First-principles data

When orthorhombic Zn3CaSeTeS2 (Pmm2) is calculated with GGA-PBEsol (remark: without LO-TO splitting), the highest-frequency Γ mode without LO–TO splitting is 316 cm-1. We ran MACE-MPA-0 (machine-learned potential) on monoclinic Ni2ScB2 (C2/c) (remark: without LO-TO splitting) and found that its highest-frequency Γ mode without LO–TO splitting is 780 cm-1. We ran r²SCAN on rhombohedral SrCO3 (R3m) (remark: without LO-TO splitting) and found that its highest-frequency Γ mode without LO–TO splitting is 1437 cm-1. Experimentally, SrCO3 (Pnma) has a highest zone-centre phonon of 1546 cm⁻¹ (298 K, Raman spectroscopy). When MnAl5 (P-62m) (+1.5% biaxial strain in the (0001) plane) is calculated with GGA-PBEsol (remark: without LO-TO splitting), the highest-frequency Γ mode without LO–TO splitting is 407 cm-1. We ran PET-OMat-S (machine-learned potential) on tetragonal Ga5IrTi (P4/mmm) (remark: without LO-TO splitting) and found that its highest-frequency Γ mode without LO–TO splitting is 240 cm-1. When rhombohedral Mo2V3 (R-3m) is calculated with HSE (remark: without LO-TO splitting), the highest-frequency Γ mode without LO–TO splitting is 283 cm-1. When Sc3GaAl2N6 (P3m1) (on the lattice of In3GaAl2N6) is calculated with r²SCAN (remark: without LO-TO splitting), the highest-frequency Γ mode without LO–TO splitting is 752 cm-1. We ran PET-MAD-S 1.6 (machine-learned potential) on tetragonal SrCs2F4 (I4/mmm) (remark: without LO-TO splitting) and found that its highest-frequency Γ mode without LO–TO splitting is 369 cm-1. We ran r²SCAN on trigonal Ga5InN6 (P3m1) (remark: without LO-TO splitting) and found that its highest-frequency Γ mode without LO–TO splitting is 741 cm-1. When tetragonal SnRh2Y (I4/mmm) (shear strain of +1.5% between the [110] and [001] directions) is calculated with PET-OMAD-S (machine-learned potential) (remark: without LO-TO splitting), the highest-frequency Γ mode without LO–TO splitting is 209 cm-1. When tetragonal PdNb2 (I4/mcm) is calculated with PET-OMat-S (machine-learned potential) (remark: without LO-TO splitting), the highest-frequency Γ mode without LO–TO splitting is 294 cm-1. We ran HISS on BeSiP2 (Pna21) (remark: without LO-TO splitting) and found that its highest-frequency Γ mode without LO–TO splitting is 613 cm-1.